hybrid DFT (HSE06) predicts that BiNbO4 (space group I41/a) has a V/N of 13.3 Å³/atom. Measurements on BiNbO4 (P-1) find a volume of 13.55 Å³/atom (diffraction).
SevenNet-l3i5 (machine-learned potential) predicts that Mg2AgAl (space group P63/mmc) has a minimum optical phonon frequency ω$_{min}$ at the Γ point (imaginary modes negative) of 28.59 1/cm.
DFT (LDA) gives tetragonal Pd$_{9}$Ni$_{2}$Au (space group P4/mmm, no. 123) (at 12 GPa) a net magnetic moment μ of 0.24 μB per atom.
r²SCAN+D3(BJ) predicts that orthorhombic HfO$_{3}$ (space group Cmcm, no. 63) (-1% biaxial strain in the (010) plane) has an electron effective mass of 0.93 m0.
PET-OMat-S (machine-learned potential) gives Sc5Ag4Al (space group P4/mmm) (+1.5% biaxial strain in the (100) plane) a V/N of 20.3 Å³/atom.
PET-OMat-S (machine-learned potential) gives InAl2GaP3Sb (space group Imm2) a longitudinal wave speed c$_{L}$ in a polycrystal of 5.310 km/s, a S-wave velocity of the polycrystalline material of 3.011 km/s and a Θ$_{D}$ (elastic) of 343.9 K.
WC gives cubic VMnFeIn (space group F$\bar{4}$3m, no. 216) (on the lattice of VMnFeAl) a density of states within about 0.2 eV of the Fermi energy of 0.683 states/eV per atom, an average Fermi velocity of 1.989 10⁵ m/s, a spin polarisation near the Fermi level of -73.13 % and a max. atomic spin moment m$_{s}$ of 0.729 μB.
DFT (r2SCAN) predicts that rhombohedral RbNiF$_{6}$ (space group R$\bar{3}$m, no. 166) (on the lattice of RbPdF6) has a density of states within about 0.2 eV of the Fermi energy of 0.767 states/eV per atom, a spin polarisation near the Fermi level of -99.51 % and a max. atomic spin moment m$_{s}$ of 0.260 μB.
SOGGA gives monoclinic Zn$_{8}$Te$_{3}$Se$_{5}$ (space group Cm, no. 8) (remark: doubtful: it includes the strain energy of another functional's geometry) a formation energy of -0.39 eV/atom.
DFT-PBEsol gives tetragonal Ag$_{8}$Pb (space group I4/mmm, no. 139) a V/N of 17.7 Å³/atom.
DFT (r2SCAN) gives cubic TaCo (space group Pm$\bar{3}$m, no. 221) (-2% biaxial strain in the (001) plane) (remark: not the ground state) a density of states within about 0.2 eV of the Fermi energy of 0.331 states/eV per atom, an average Fermi velocity of 4.719 10⁵ m/s, a spin polarisation near the Fermi level of 39.97 % and a max. atomic spin moment m$_{s}$ of 1.662 μB.
DFT-PBEsol predicts that cubic HfNi$_{4}$Cd (space group F$\bar{4}$3m, no. 216) has a bulk elastic modulus of 190 GPa.
DFT (LDA) gives trigonal Sn$_{7}$Ge$_{4}$C (space group P3m1, no. 156) a density of states within about 0.4 eV of the Fermi energy of 0.203 states/eV per atom.
TM predicts that orthorhombic TaNbB$_{3}$ (space group Amm2, no. 38) (+1.5% uniaxial strain along [010]) has a density of states within about 0.2 eV of the Fermi energy of 0.270 states/eV per atom.
HSE06@PBE predicts that Hf2GeSiO8 (space group I-4) (+1.5% biaxial strain in the (001) plane, other dimensions held) has a calculated min. direct gap of 6.467 eV.
DFT-PBEsol predicts that monoclinic SrSb$_{4}$ (space group P2$_{1}$/c, no. 14) has a V/N of 38.3 Å³/atom.